With HSE06@PBE, we obtain for a (11-20) slab of CuPt-type GaInP2 (7.9 Å thick film) an electron affinity of 3.87 eV.
With DFT-LDA, we obtain for an isolated sheet of SSeW (P-3m1) (layer count 3) (remark: doubtful) an electron affinity of 4.59 eV.
Calculations on an isolated sheet of indium gallium selenide (In3GaSe4) (Cm) (layer count 2) with HSE06@PBE (remark: doubtful) yield an electron affinity of 4.43 eV.
With GGA-PBE, we obtain for an isolated sheet of GeSb2Se2Te2 (remark: doubtful) an electron affinity of 4.97 eV.
When CdTe (F-43m) is measured, the electron affinity is 4.28 eV (p-type). Calculations on a (10-10) slab of wurtzite cadmium(II) telluride (15.7 Å thick film) with GGA-PBE yield an electron affinity of 3.93 eV.
With r²SCAN+D4, we obtain for an isolated sheet of indium gallium selenide (InGaSe2) (Pmn2_1) (layer count 2) an electron affinity of 4.24 eV.
With GGA-PBEsol, we obtain for the (100) surface of HfTiO4 (Pmma) (7.8 Å film) an electron affinity of 4.40 eV.
With PBE0@PBE, we obtain for an isolated sheet of hafnium zirconium sulfide (HfZr2S6) an electron affinity of 4.44 eV.
When SnSe (orthorhombic (GeS-type, Pnma)) is measured, the electron affinity is 4.03 eV ((100) face, photoemission plus optical absorption). Calculations on a (1 1 0) slab of rock-salt tin(II) selenide (8.4 Å thick film) with SCAN yield an electron affinity of 3.84 eV.
With PBE0@PBE, we obtain for an isolated sheet of BrGe2N (Pmn2_1) (layer count 2) an electron affinity of 3.98 eV.
With GGA-PBE, we obtain for a (11-20) slab of AsBInN (R3m) (3.5 Å thick film) an electron affinity of 3.34 eV.
Calculations on a (1 1 0) slab of zinc-blende boron monophosphide (6.4 Å thick film) with GGA-PBE yield an electron affinity of 5.12 eV.
Experimentally, HfO2 (phase not stated) has an electron affinity of 2.7 eV. With GGA-PBEsol, we obtain for a (0 1 0) slab of monoclinic hafnium dioxide (10.4 Å thick film) an electron affinity of 1.81 eV.
With PBE+D3(BJ), we obtain for a (1 1 0) slab of rock-salt magnesium monosulfide (Fm-3m) (9.2 Å thick film) an electron affinity of 3.85 eV.
With revPBE+D3, we obtain for a (11-20) slab of InGaZnO4 (indium gallium zinc oxide) (R3m) (6.6 Å thick film) an electron affinity of 4.37 eV.
With PBE+D3(BJ), we obtain for an isolated sheet of S8SiSn3 (C2/m) (number of layers: 1) an electron affinity of 5.35 eV.